Computed values

Formula & Space group & System & Method & Remark & Result & measured \\
\hline
Cd2SnS2Te & P3m1, trigonal & - & DFT (PBEsol) & - & density of electronic states g(E) within roughly 0.2 eV on either side of the Fermi level 0.127 states/eV per atom; polycrystalline shear modulus in the Voigt-Reuss-Hill approximation 24.39 GPa; polycrystalline Young's modulus (Hill) 65.03 GPa; elastic constant C11 97.66 GPa; elastic constant C12 51.45 GPa; elastic constant C13 49.16 GPa & - \\
magnesium iron oxide (MgFeO2) & I41/amd, tetragonal & - & DFT (PBEsol) & - & mean atomic volume 9.4 A^3/atom & - \\
nickel tungsten oxide (NiWO4) & P2/c, monoclinic & - & PBEsol0 & not the ground state & largest local magnetic moment (spin contribution) 1.733 Bohr magnetons & ordered moment = 2.25 μB (for Ni, by neutron diffraction, on a single crystal) \\
intermetallic LaGa3Al4 & P4/mmm, tetragonal & - & PET-OMat-S (machine-learned potential) & - & lowest optical phonon frequency at Γ (imaginary shown as negative) 52.88 cm-1 & - \\
Ba-I & - & -3% equibiaxial strain in (001) & DFT (PBEsol) & - & density of electronic states g(E) within roughly 0.2 eV on either side of the Fermi level 1.290 states/eV per atom; Fermi velocity averaged over the Fermi surface 3.810 10⁵ m/s; ħω_p (directional average) 3.026 eV; basal-plane Drude plasma energy ħω_p 2.993 eV; intraband plasma energy for polarisation parallel to the c axis 3.093 eV; directionally averaged resistivity–mean free path product 22.76 10⁻¹⁶ Ω m² & - \\
Mg3Hg3Se2S4 & Cm, monoclinic & - & DFT (PBEsol) & - & lowest optical phonon frequency at Γ (imaginary shown as negative) 25.95 cm-1 & - \\
L12 NbRh3 & - & - & MS1 & - & density of electronic states g(E) within roughly 0.2 eV on either side of the Fermi level 0.443 states/eV per atom; Fermi velocity averaged over the Fermi surface 5.853 10⁵ m/s & - \\
Zn4Te3Se & Amm2 & - & DFT (PBEsol) & - & formation energy from the elements -0.40 eV per atom & - \\
K2NiF4-type Ba2ZrO4 & - & - & SOGGA11-X & - & computed energy band gap 6.82 eV & - \\
magnesium sulfide (MgS2) & Pa-3, cubic & +2% equibiaxial strain in (001) & PET-OMAD-S (machine-learned potential) & - & mean atomic volume 19.1 A^3/atom & - \\
titanium niobium carbide (TiNbC2) & P-6m2, hexagonal & - & DFT-LDA & - & lowest optical phonon frequency at Γ (imaginary shown as negative) 287.9 cm-1 & - \\
magnesium tantalum oxide (Mg5TaO6) & C2/m, monoclinic & - & BLYP & doubtful: a missing or small moment may come from starting with too little spin, or none & mean atomic volume 10.5 A^3/atom & - \\
intermetallic CuNiIn3 & P3m1, trigonal & - & DFT-LDA & - & density of electronic states g(E) within roughly 0.2 eV on either side of the Fermi level 0.204 states/eV per atom & - \\
YMnNiGe2 & F222 & - & r2SCAN meta-GGA & - & magnetization M 0.82 μB per atom & - \\
K2Sn2Se5O & P1, triclinic & - & r2SCAN meta-GGA & - & ε(0) 11.7 & - \\
intermetallic Ti2Au & I4/mmm, tetragonal & - & r2SCAN+SOC & - & mean atomic volume 16.9 A^3/atom & - \\